Computed values

r2SCAN gives Ga₂TaAsO₈ (Cmmm) ((010)-plane biaxial strain: -3.6%) a minimum optical phonon frequency ω_min at the Γ point (imaginary modes negative) of -112.2 cm⁻¹, a mean clamped-ion dielectric constant of 4.282 and a directionally averaged long-wavelength refractive index of 2.069.
HISS predicts that C40 tungsten silicide has a V/N of 13.1 Å³ per atom. Measurements on WSi2 (I4/mmm) find a volume of 13.48 Å³/atom (diffraction).
HSE06 gives ZrAl₂Ga (I4/mmm) (remark: without LO-TO splitting) a highest phonon wavenumber at q = 0 (without LO–TO splitting) of 297 cm⁻¹.
optB88-vdW predicts that NiPd2Zn (Fm-3m) has a density of states within about 0.2 eV of the Fermi energy of 1.083 states/eV per atom, an average Fermi velocity of 1.820 10⁵ m/s, a spin polarization near the Fermi level of -64.64 % and a max. atomic spin moment ms of 0.482 μ_B.
r²SCAN+D3(BJ) gives Na2SnO3 (C2/c) an ε(0) of 6.0.
PBE0-1/3 predicts that CsNdO₂ (R3̄m) (P = 8 GPa) has a total magnetic moment per atom of 0.75 Bohr magnetons per atom.
TASK predicts that SrZrO₂Se (P4mm) has an electron band mass of 0.50 m0.
PET-OMat-S (machine-learned potential) predicts that Mo₃WC₄ (Cm) has a formation energy of 0.24 eV atom⁻¹.
r2SCAN predicts that ScNi₄Au (F4̄3m) (+3.6% strain applied along the [111] axis) has a minimum optical phonon frequency ω_min at the Γ point (imaginary modes negative) of 103.4 cm⁻¹.
r²SCAN+D4 gives rutile MgF2 (P42/mnm) a V/N of 10.8 Å³ per atom. Measurements on it find a volume of 10.73 Å³/atom (diffraction).
PET-OMAD-S (machine-learned potential) predicts that Mo₂Ru₂CoIrSi₆ (Fmm2) has a V/N of 15.0 Å³ per atom.
SOGGA gives beta-silver aluminum oxide a computed direct band gap of 0.898 eV.